Sn₃HfO₈ (#47) by PET-OMAD-S (machine-learned potential) (remark: without LO-TO splitting) -> maximum zone-center phonon frequency (no LO-TO splitting) 750 cm^-1
PdNiCo₄Fe₆ (#12) by DFT-PBEsol (remark: without LO-TO splitting) -> maximum zone-center phonon frequency (no LO-TO splitting) 319 cm^-1
CO2 (C2), -2% biaxial strain in the (001) plane by DFT-r2SCAN (remark: without LO-TO splitting) -> maximum zone-center phonon frequency (no LO-TO splitting) 1343 cm^-1; vs measured: CO2 (alpha-CO2 (cubic), Pa-3): highest zone-centre phonon 2344 cm⁻¹ (film, 65 K, infrared transmission spectroscopy)
CdLuPO (#166) by r2SCAN+D3(BJ)-ATM (remark: without LO-TO splitting) -> maximum zone-center phonon frequency (no LO-TO splitting) 501 cm^-1